Calculated properties

Compound; Space group; Case; Theory; Remark; Result; expt.
Rb₂TeCl₄I₂; I4/m, #87; -; PBEsol; -; "lowest optical phonon at the zone centre (negative if imaginary) 29.61 cm⁻¹; mean electronic relative permittivity 3.922; long-wavelength refractive index (mean over directions) 1.980; birefringence (extraordinary less ordinary index) 0.292"; -
MgCdHgTe3; Cm; -; PBEsol+D3(BJ); -; hole mass (harmonic mean over directions) 0.154 m_e; -
Co; R-3m; -; HSE06; doubtful: the run may have ended in a false, metastable or unconverged electronic or spin state; volume 11.7 Å³/atom; Co (Fm-3m): volume 11.13 Å³/atom (diffraction)
ordered SrGe₀.₅Si₀.₅N₂; I-4, #82; -; r2SCAN; -; volume 13.8 Å³/atom; -
Al₄GaNAs₄; Imm2, #44; under 6 GPa pressure; r2SCAN; -; volume 18.8 Å³/atom; -
Ca₂BaO₃; Immm, #71; -; LDA; -; elastic Debye temperature 459.2 K; -
AgMgP; P4/nmm, #129; -; LDA; -; bulk modulus 95 GPa; -
rock-salt NaF; Fm-3m; +3% biaxial strain in the (111) plane, other dimensions held; HSE06; -; theoretical band gap 8.23 eV; unstrained NaF (Fm-3m): band gap 11.5 eV (approximate value)
ordered Sc₀.₄In₀.₂Al₀.₄N; R-3m, #166; -; r2SCAN; without LO-TO splitting; highest zone-center phonon 734 cm-1; -
CsKAuP; P21/m; -; PBEsol; -; elastic Debye temperature 135.8 K; -
Ti₂Se₃; R-3c, #167; (0001) in-plane biaxial strain of +1%, no out-of-plane cell relaxation; GFN1-xTB (tight binding); without LO-TO splitting; highest zone-center phonon 255 cm-1; -
Al₂MgBa₂As₄; C2/m, #12; -; PBEsol; without LO-TO splitting; highest zone-center phonon 379 cm-1; -
SnNi₆Nb; P4/mmm, #123; -; LDA; -; density of states within about 0.2 eV of the Fermi level 0.613 states/eV per atom; -
Al₃NiRu₂; P4/mmm, #123; -; HSE06; -; theoretical band gap 0.00 eV; -
AlGaCuIr; Cmme, #67; -; r2SCAN; -; "electron-phonon coupling constant λ 0.188; electrons' mean free path at 300 K 44.40 nm"; -
Cd₆Te₅Se; Cm, #8; (010) biaxial strain, ε = +1.5%; HSE06; -; "lattice constant a 23.02 Å; lattice constant b 4.530 Å; lattice constant c 8.064 Å; density 5.534 g/cm³; mean distance to the nearest neighbour 2.796 Å; shortest distance from Se to its first shell of neighbours 2.701 Å"; -
L10 PtV; -; +1% [001] uniaxial strain; r2SCAN; without LO-TO splitting; highest zone-center phonon 223 cm-1; -
ScAlN2; P-4m2; -; PET-OMat-S+D3(BJ) (machine-learned potential); -; "mean lattice thermal conductivity at 300 K 96.60 W/(m K); lattice thermal conductivity across the c axis at 300 K 111.7 W/(m K); lattice thermal conductivity along the c axis at 300 K 66.40 W/(m K); mean lattice thermal conductivity at 300 K with a single isotope of each element 96.69 W/(m K)"; -
YNiC2; Amm2; -; PBEsol; -; formation energy -0.42 eV/atom; -
NiNb₅; P4/mmm, #123; -; PBEsol; -; bulk modulus 190 GPa; -
NiPt₂Ti; P4/mmm, #123; -; r2SCAN; -; lowest optical phonon at the zone centre (negative if imaginary) 91.04 cm⁻¹; -
Sn₂CuAu₂Ni; Immm, #71; -; WC; -; density of states within about 0.2 eV of the Fermi level 0.441 states/eV per atom; -
WZnAl2; I-4m2; at 15 GPa; r2SCAN; -; change in volume -7.606 %; -
Nb6PtGa; Pm-3; on the lattice of Mo6PtGa; r2SCAN; -; density of states within about 0.2 eV of the Fermi level 1.359 states/eV per atom; -
Zn₂PdNiAs₂; P-4m2, #115; +1.5% [100] uniaxial strain; PBEsol; -; volume 15.9 Å³/atom; -
VTi₃C₃N; Amm2, #38; -; HSE06; doubtful: it includes the strain energy of another functional's geometry; formation energy -1.13 eV/atom; -
ordered VGe₀.₇₅Sn₀.₂₅; R3m, #160; -; HSE06; -; density of states within about 0.2 eV of the Fermi level 0.540 states/eV per atom; -
AlHf₂C; R3m, #160; -; SevenNet-0 (machine-learned potential); -; "shear modulus (Hill average) 50.13 GPa; Young's modulus (Hill average) 133.2 GPa; elastic constant C11 205.7 GPa; elastic constant C12 83.64 GPa; elastic constant C13 98.06 GPa; elastic constant C33 191.0 GPa"; -
ZnAg₂SiO₄; Pc, #7; (001) biaxial strain, ε = -1.5%; PBEsol; -; volume 12.6 Å³/atom; unstrained ZnAg2SiO4 (Pc): volume 12.98 Å³/atom (diffraction)
Ca4TeSe3; R-3m; -; PBEsol; -; "lowest optical phonon at the zone centre (negative if imaginary) 67.36 cm⁻¹; mean electronic relative permittivity 6.181; long-wavelength refractive index (mean over directions) 2.486; birefringence (extraordinary less ordinary index) -0.017"; -
In₂Te; Cmcm, #63; -; PBEsol; -; formation energy -0.16 eV/atom; In2Te (phase not stated): formation enthalpy -19 kcal/mol (298 K)
Pd2CuSn; I4/mmm; -1.5% biaxial strain in the (010) plane; MACE-MPA-0 (machine-learned potential); -; volume 15.5 Å³/atom; -